Simulation summary

LaYLu$_2$O$_6$ (Pm, No. 6), ε = +2% along [100], all other strain components zero; r²SCAN (remark: doubtful: the result may have an error that comes from the set-up or the analysis); longest Lu bond length in the first coordination shell: 2.575 Å
rock-salt ScSb (Fm-3m); GGA-PBEsol; C$_{44}$: 23.49 GPa; isotropic Poisson ratio (VRH): 0.277; longitudinal wave velocity of the polycrystalline aggregate: 4.661 km s⁻¹; transverse elastic wave velocity in the polycrystal: 2.587 km s⁻¹; Debye temperature from elastic constants: 295.6 K
ordered Ga$_{0.75}$Al$_{0.25}$Sb (Pmm2, No. 25); CHGNet 0.3.0 (machine-learned potential); volume per atom: 30 Å³/atom
rhombohedral barium titanate; MACE-MPA-0 (machine-learned potential) (remark: without LO-TO splitting); highest optical phonon frequency at Γ: 540 cm^-1; vs measured: highest zone-centre phonon = 522 cm⁻¹ (single crystal, Raman scattering)
Ni$_7$Al$_2$Si$_2$ (P$\bar{6}$m2, No. 187); MACE-MPA-0 (machine-learned potential); bulk modulus B$_0$: 165 GPa
beta′-AgZn; revTPSS; volume per atom: 15 Å³/atom; vs measured: volume = 15.72 Å³/atom (diffraction)
NaOH (Pbcm); GGA-PBEsol; bulk modulus B$_0$: 40 GPa
B2 PtAl (Pm-3m); GGA-PBE; volume per atom: 15 Å³/atom
CdMg2Sb2 (P-3m1); GGA-PBE; volume per atom: 28 Å³/atom
WPt (P4/mmm, No. 123); GGA-PBEsol; electronic DOS in a window of about ±0.2 eV centered on the Fermi energy: 0.787 states/eV per atom; mean Fermi velocity ⟨v$_F$⟩: 4.428 10⁵ m/s
HfCo$_3$P$_2$ (P6/mmm, No. 191); GGA-PBE (remark: without LO-TO splitting); highest optical phonon frequency at Γ: 437 cm^-1
wurtzite magnesium telluride, (0001) in-plane biaxial strain of -1.5%; optB88-vdW; theoretical band gap E$_g$: 2.5 eV; vs measured: unstrained MgTe (β, wurtzite, P63mc): band gap = 3.49 eV (direct)